First-principles data

- silicon-XII, +2% (0001) biaxial strain: spline MEAM (force field) (remark: doubtful: this method may have relaxed the cell to another structure than the given one; without LO-TO splitting) highest Γ-point phonon frequency 534 1/cm; vs expt.: unstrained Si (Fd-3m): highest zone-centre phonon = 520 cm⁻¹ (Raman scattering)
- zincblende indium antimonide, +2% [001] uniaxial strain, lateral dimensions fixed: PET-OMat-S (machine-learned potential) (remark: without LO-TO splitting) highest Γ-point phonon frequency 158 1/cm; vs expt.: unstrained InSb (zinc blende, F-43m): highest zone-centre phonon = 180 cm⁻¹ (Raman spectroscopy)
- tetragonal ordered Hf₀.₅Zr₀.₅C (P4/mmm): LDA (remark: without LO-TO splitting) highest Γ-point phonon frequency 570 1/cm
- cubic Pd₃Al₇ (Im3̄m): EAM (force field) (remark: without LO-TO splitting) highest Γ-point phonon frequency 312 1/cm
- TaV2N3 (P-6m2): PET-OMat-S (machine-learned potential) (remark: without LO-TO splitting) highest Γ-point phonon frequency 641 1/cm
- monoclinic ordered AlP₀.₇₅As₀.₂₅ (Cm), +3.6% equibiaxial strain in (001), other strain components zero: GGA-PBE (remark: without LO-TO splitting) highest Γ-point phonon frequency 389 1/cm
- tetragonal PZT 50/50 (P4mm): GGA-PBE (remark: without LO-TO splitting) highest Γ-point phonon frequency 741 1/cm
- layered perovskite Li₂SrTa₂O₇ (I4/mmm), +1.2% (001) biaxial strain: GGA-PBE (remark: without LO-TO splitting) highest Γ-point phonon frequency 765 1/cm
- wurtzite CdS (P63mc): r²SCAN (remark: without LO-TO splitting) highest Γ-point phonon frequency 295 1/cm; vs expt.: CdS (F-43m): highest zone-centre phonon = 246 cm⁻¹ (film, 4.1 nm, 100 K, in situ resonant Raman)
- orthorhombic Li₂MnCl₄ (Cmmm): PET-OMat-S (machine-learned potential) (remark: without LO-TO splitting) highest Γ-point phonon frequency 328 1/cm
- orthorhombic InAlAsP (Pmn2₁): GGA-PBEsol (remark: without LO-TO splitting) highest Γ-point phonon frequency 415 1/cm
- 1T-tantalum diselenide, -4.5% (0001) biaxial strain: LDA (remark: without LO-TO splitting) highest Γ-point phonon frequency 283 1/cm